compound, symmetry, case, experimental value, functional, remark, result
Cs₂TeSe₄, C2/m, -, -, r2SCAN+rVV10, -, density 4.79 g/cm³; energy above competing phases -15 meV/atom; cohesive energy 2.90 eV/atom
Ba-Au compound BaAu₅, P6/mmm, -, -, RPBE, -, adsorption energy of H by RPBE -0.039 eV; adsorption energy of CO by RPBE -0.36 eV; adsorption energy of H less that of CO by RPBE 0.32 eV
MnSnI₄ (manganese tin iodide), C2/m, -, -, r2SCAN+U, -, largest atomic moment 4.65 μB; magnetisation 0.00 T; lead of parallel spins over the best other order -1 meV per magnetic atom
Sr-Ag-Hg compound Sr₂Ag₁₆Hg, R3m, -, -, r2SCAN meta-GGA, -, formation energy -0.11 eV per atom
ordered In₀.₅Al₀.₅O, R3̄m, point defect Hᵢ, -, r2SCAN meta-GGA, -, volume that one added H atom takes up 11.7 Å³; change of the cell's net moment with one H atom added 0.00 μB
Er-Ni-Al compound ErNiAl, P6̄2m, -, -, r2SCAN meta-GGA, -, density 8.02 g/cm³; energy above competing phases 8 meV/atom; states at Fermi level 0.73 per eV per atom
RbCrF6, R-3, -, -, r2SCAN+U, -, shear modulus 9 GPa; Young's modulus 24 GPa
K3Tb(PO4)2, P-3m1, -, -, r2SCAN meta-GGA, 4f moments left out, net magnetic moment 0.00 μB per atom
Mg₁₄ZnFeSi₈O₃₂, P1̄, -, -, r2SCAN+U, the magnetic order is undecided, largest atomic moment 3.48 μB; magnetisation 0.08 T; lead of parallel spins over the best other order 0.0 meV per magnetic atom
Zn₄Fe₄ScRh₃O₁₆, C2/m, -, -, HSE06 hybrid DFT, -, volume 10.9 Å³ per atom
Sc-Co-Ru compound Sc₆Co₅Ru, Immm, -, -, r2SCAN meta-GGA, -, net magnetic moment 0.00 μB per atom
Y₂GaGe₂ (yttrium gallium germanide), Immm, -, -, r2SCAN meta-GGA, -, bulk modulus 80 GPa
Li₂In₂SiSe₆, Cc, -, "optical gap 2.54 eV (at an unstated temperature), band gap 2.54 eV (powder)", HSE06 hybrid DFT, -, theoretical least direct gap 2.46 eV; theoretical band gap with spin-orbit coupling 2.40 eV
CaTh₂As₃ (calcium thorium arsenide), Immm, (010) facet, -, r2SCAN+rVV10, -, work function 3.06 eV
(101)-oriented Ag₂BeSiO₄ surface, Pca2₁, -, -, r2SCAN meta-GGA, -, surface energy 0.76 J/m²
(010)-oriented Sc₈As₄S₃ surface, C2/m, -, -, r2SCAN meta-GGA, -, surface energy 0.69 J/m²
FeB-type YPt, -, -, -, DFT (PBEsol), -, shear modulus 38 GPa; Young's modulus 102 GPa
Li₂Cd₂O₃ (lithium cadmium oxide), R3̄m, -, -, "r2SCAN, harmonic", -, "lowest optical phonon at Γ (negative if imaginary) by r2SCAN 94 cm⁻¹; highest phonon at Γ without the LO shift by r2SCAN 567 cm⁻¹; lowest phonon among the waves that double the cell (negative if imaginary) by r2SCAN 53 cm⁻¹; most imaginary phonon (negative, or 0 if there is none) by r2SCAN 0 cm⁻¹; top of the phonon spectrum by r2SCAN 667 cm⁻¹; mean phonon frequency by r2SCAN 311 cm⁻¹"
petedunnite (CaZnSi₂O₆), C2/c, -, -, "a hybrid's calculation of manganese's light (HSE06 ΔSCF on r2SCAN+U's structure, scaled to measurement)", -, energy of Mn²⁺'s emission 1.819 eV
MoGa₁₅Ge₄Sb₈Te₄, P1, -, -, r2SCAN+rVV10, -, volume 27.4 Å³ per atom
BaLaGaO4, P212121, (010) surface, -, r2SCAN meta-GGA, -, surface energy 1.08 J/m²
AlSiP3, Pnma, -, -, r2SCAN meta-GGA, -, net magnetic moment 0.00 μB per atom
η-carbide Mo₃Mn₃C, -, -, -, r2SCAN meta-GGA, -, formation energy -0.05 eV per atom
CaMg2Rh, Pnma, -, -, r2SCAN meta-GGA, -, density 3.65 g/cm³; energy above competing phases -31 meV/atom; cohesive energy 3.12 eV/atom; states at Fermi level 0.45 per eV per atom